Calculations on K2 Pd1 Se10 (Pbam) with SCAN yield an a-axis length of 8.390 Å, a unit-cell parameter b of 16.604 Å and a unit-cell parameter c of 11.152 Å.

With r²SCAN-L, we obtain for dithallium tritelluride (Cc) an a-axis length of 12.168 Å, a unit-cell parameter b of 6.864 Å, a unit-cell parameter c of 10.495 Å and a unit cell parameter beta of 122.31 deg.

Calculations on cubic dysprosium oxide with PBE+D3 yield an a-axis length of 10.606 Å. As measured, Dy2O3 (Ia-3) has a = 10.665 Å (cubic C-type (bixbyite)).

Calculations on Cs2SO4 (Pnma) with vdW-DF3-opt2 yield an a-axis length of 8.190 Å, a unit-cell parameter b of 6.205 Å and a unit-cell parameter c of 10.860 Å. Measurements on it find a = 6.26 Å (oP28, on the paper's own axes).

With revPBE, we obtain for L21 Cu2NiSn an a-axis length of 6.125 Å. As measured, it has a = 5.964 Å (diffraction).

Calculations on Sc5Pb3 (P63/mcm) with BLYP yield an a-axis length of 8.653 Å and a unit-cell parameter c of 6.312 Å. Experiment gives Sc5Pb3 (P63/mcm) a = 8.467, c = 6.158 Å (diffraction).

With HSEsol, we obtain for La10OSe14 (I41/acd) an a-axis length of 15.795 Å and a unit-cell parameter c of 20.862 Å. When it is measured, a = 15.888, c = 21.014 Å (153 K, diffraction).

Calculations on Cd6 Yb1 (I23) with BLYP yield an a-axis length of 16.327 Å. As measured, it has a = 15.638 Å (diffraction).

Calculations on Li (Im-3m) with PBE0 yield an a-axis length of 3.459 Å. Experimentally, Li (Im-3m) has a = 3.51 Å (298 K).

Calculations on cubic Laves phase HfZn2 with HSEsol yield an a-axis length of 7.275 Å. As measured, it has a = 7.32 Å (diffraction).

Calculations on A15 V3Sn with PBE0 yield an a-axis length of 5.088 Å. Experiment gives it a = 4.96 Å (beta-W type, polycrystal, X-ray diffraction).

Calculations on Na3Li(SO4)2·6H2O (R3c) with BEEF-vdW yield an a-axis length of 8.590 Å and a unit-cell parameter c of 30.803 Å. In the lab, it shows a = 8.44, c = 30.19 Å.

With r²SCAN+D3, we obtain for chalcopyrite CuInS2 (I-42d) an a-axis length of 5.491 Å and a unit-cell parameter c of 11.078 Å. Experiment gives it a = 5.523, c = 11.12 Å (diffraction).

With r²SCAN0, we obtain for beta-silver iodide (P6_3mc) an a-axis length of 4.664 Å and a unit-cell parameter c of 7.603 Å. As measured, AgI (P63mc) has a = 4.58, c = 7.49 Å (wurtzite, 93 K).

With GGA-PBEsol, we obtain for N3 P1 Zn2 (Cmc2_1) an a-axis length of 9.296 Å, a unit-cell parameter b of 5.431 Å and a unit-cell parameter c of 4.939 Å. Experiment gives it a = 9.378, b = 5.477, c = 4.924 Å (powder X-ray diffraction, on the paper's own axes).

With rev-vdW-DF2, we obtain for tetragonal CsAuBr3 perovskite (I4/mmm) an a-axis length of 7.718 Å and a unit-cell parameter c of 11.335 Å. As measured, it has a = 7.759, c = 11.308 Å (tetragonal distorted perovskite, powder X-ray diffraction).

With GGA-PBE, we obtain for zircon-type dysprosium vanadate an a-axis length of 7.193 Å and a unit-cell parameter c of 6.307 Å. In the lab, it shows a = 7.143, c = 6.313 Å (diffraction).

Calculations on Na2 S6 Sn2 Zn1 (Fdd2) with rVV10 yield an a-axis length of 13.138 Å, a unit-cell parameter b of 23.758 Å and a unit-cell parameter c of 7.256 Å. Experimentally, it has a = 12.951, b = 23.58, c = 7.285 Å (293 K, diffraction, on the paper's own axes).

Calculations on RbSb (P212121) with GGA-PBEsol yield an a-axis length of 7.198 Å, a unit-cell parameter b of 7.296 Å and a unit-cell parameter c of 12.737 Å. As measured, it has a = 7.315, b = 7.197, c = 12.815 Å (on the paper's own axes).

Calculations on cubic calcium zirconate with BLYP yield an a-axis length of 4.168 Å. Experimentally, CaZrO3 (Pm-3m) has a = 4.02 Å (diffraction).

Calculations on dicalcium nitride (R-3m) with revTPSS yield an a-axis length of 3.599 Å and a unit-cell parameter c of 19.195 Å. In the lab, it shows a = 3.624, c = 19.1 Å (powder diffraction).

Calculations on KAg2SbS3 (P-1) with PBE0 yield an a-axis length of 6.847 Å, a unit-cell parameter b of 9.477 Å, a unit-cell parameter c of 11.087 Å, a unit cell angle ∠(b, c) of 91.46 deg, a unit cell parameter beta of 92.53 deg and a γ of 89.94 deg.

With HSE, we obtain for D022 niobium trialuminide (I4/mmm) an a-axis length of 3.828 Å and a unit-cell parameter c of 8.584 Å. Experiment gives it a = 3.842, c = 8.604 Å (D0_22, polycrystal, about 0.6 at.% Ni dissolved, X-ray diffraction).

Calculations on calcite-type vanadium borate (R-3c) with revTPSS yield an a-axis length of 4.638 Å and a unit-cell parameter c of 14.474 Å. Experimentally, VBO3 (R-3c) has a = 4.573, c = 14.32 Å (diffraction).